Calculated properties

[GGA-PBE] SbAs [R3m], (11-20) surface, 6.1 Å film: EA = 4.41 eV
[LDA] (112̄0) HfZr₂S₆ surface [P3̄m1, no. 164], slab thickness = 4.7 Å: VBM depth below vacuum = 5.25 eV
[GGA-PBEsol] hafnium carbide [P6₃mc, no. 186], Bi_Hf center (5-fold site), 1 out of 16: lattice parameter a = 3.640 Å, c-axis lattice parameter = 10.85 Å, average distance from the impurity site to the 5 nearest atoms = 2.539 Å, volume change per atom = 10.26 %
[PET-OMat-S (machine-learned potential)] Al₅PSb₃As [Cm, no. 8]: longitudinal sound velocity v_l (polycrystalline) = 5.182 km/s, transverse elastic wave velocity in the polycrystal = 2.962 km/s, Debye temperature from elastic constants = 327.9 K
[LDA] (100) ferroelectric orthorhombic zirconia surface, slab thickness = 7.9 Å (remark: doubtful: it includes the strain energy of another functional's geometry): γ_surf = 1.66 J m⁻² [experiment: ZrO2 (amorphous): mean surface energy 0.7 J/m² (surface enthalpy, derived from experimental data)]
[PET-MAD-S 1.6 (machine-learned potential)] Cs2AgF4 [I4/mmm], (001) surface, 7.4 Å film: γ_surf = 0.14 J m⁻²
[GGA-PBEsol] silver bismuth sulfide [R3̄m, no. 166]: lattice parameter a = 4.127 Å, c-axis lattice parameter = 22.71 Å, D_calc = 5.665 g/cm³, average distance from each atom to its closest neighbor = 2.432 Å, separation of the closest pair of atoms = 2.308 Å [experiment: AgBiS2 (matildite, P-3m1): density 6.9 g/cm³ (specific gravity of mineral)]
[MACE-MPA-0 (machine-learned potential)] rutile rhodium dioxide: volume per atom = 10.9 Å3/atom
[PBE+D3(BJ)] orthorhombic silver(II) fluoride, two-dimensional structure, 2 layers thick: energy of cleavage = 0.51 J m⁻²
[optB88-vdW] tungsten sulfoselenide [P3̄m1, no. 164], two-dimensional structure, 2 layers thick: EA = 4.35 eV
[revPBE] (001) rock-salt hafnium nitride surface, slab thickness = 11.3 Å: calculated band gap = 0.00 eV [experiment: bulk HfN (Fm-3m): band gap 0 eV (a metal, no gap)]
[r2SCAN+rVV10] CoNi₃GeSi₃ [Pm, no. 6], V_Ge× center, simulation box of 32 atoms: DOS within ~0.4 eV of E_F = 0.346 states/eV per atom
[GGA-PBE] Ge₃Si [P1̄, no. 2], Geᵢ× center, germanium-rich, 32 atoms/cell (remark: doubtful: it includes the strain energy of another functional's geometry): formation energy = 4.27 eV
[rev-vdW-DF2] PbSnO₂ [P4mm, no. 99]: m_h* (harmonic average over directions) = 1.931 m_0
[PET-OMAD-S+D3(BJ) (machine-learned potential)] Hf₃ZrSi₄Se₄ [I4mm, no. 107]: modulus of rigidity (Hill average) = 85.65 GPa, VRH Young's modulus = 210.2 GPa, max. Γ phonon freq. (computed cell) = 385.8 cm⁻¹, ΔE_mix vs. P4/nmm ZrSiSe and P4/nmm HfSiSe = 0.170 meV atom⁻¹, Poisson's ratio (Voigt–Reuss–Hill average) = 0.227, longitudinal sound velocity v_l (polycrystalline) = 5.323 km/s
[GGA-PBEsol] Cu, (001) film, about 7 Å thick, with Sb for the outermost Cu: average distance from each atom to its closest neighbor = 2.525 Å, distance between the outermost atomic planes = 6.528 Å, minimum distance d_min from a substitution site to any atom in the rest of the slab = 2.975 Å
[r²SCAN] (111) CaF2-type nickel disilicide surface, slab thickness = 12.4 Å: work function = 4.61 eV [experiment: NiSi2 (Fm-3m): work function 5.03 eV]
[r²SCAN] (001) C49-titanium disilicide surface, slab thickness = 8.9 Å: γ_surf = 1.69 J m⁻²
[GGA-PBE] (110) Na₄H₃F surface [P4/mmm, no. 123], slab thickness = 4.7 Å: EA = 0.78 eV
[LDA+U] Mn₃ZnF₈ [P2/m, no. 10]: m_h* (harmonic average over directions) = 3.094 m_0, largest atomic spin magnetic moment = 4.660 Bohr magnetons
[GGA-PBEsol] LiNbO3-type zinc metastannate [R3c, no. 161], Cu_Zn center, 1 out of 8: lattice parameter a = 5.283 Å, c-axis lattice parameter = 14.02 Å, average distance from the impurity site to the 3 nearest atoms = 2.030 Å, volume change per atom = -0.150 %
[PET-MAD-S 1.6+D3(BJ) (machine-learned potential)] BiSbN₂F₂ [C2/c, no. 15], two-dimensional structure, 2 layers thick: energy of cleavage = 0.54 J m⁻²
[r2SCAN+rVV10] Th₂SeS₅ [Pm, no. 6]: m_h* (harmonic average over directions) = 1.209 m_0
[GGA-PBE] (111) bcc indium surface, slab thickness = 8.8 Å: work function = 3.84 eV [experiment: In (tetragonal, In type, I4/mmm): work function 4.08 eV]